Calculated properties

Experiment gives YbAs (Fm-3m) a volume of 23.12 Å³/atom (diffraction). We ran B3LYP on rock-salt YbAs and found that its V/N is 26 Å^3/atom.
Measurements on PrFe4P12 (Im-3) find a volume of 14.03 Å³/atom (diffraction). When filled skutterudite PrFe4P12 is calculated with revTPSS, the V/N is 14 Å^3/atom.
We ran r2SCAN+D3 on Ti2GaN in P6_3/mmc and found that its V/N is 13 Å^3/atom.
Measurements on BaF2 (Fm-3m) find a volume of 19.86 Å³/atom (diffraction). When cubic BaF2 in Fm-3m is calculated with MACE-MPA-0 (a learned potential that was trained on PBE), at its own relaxed structure and not DFT's, the V/N is 21 Å^3/atom.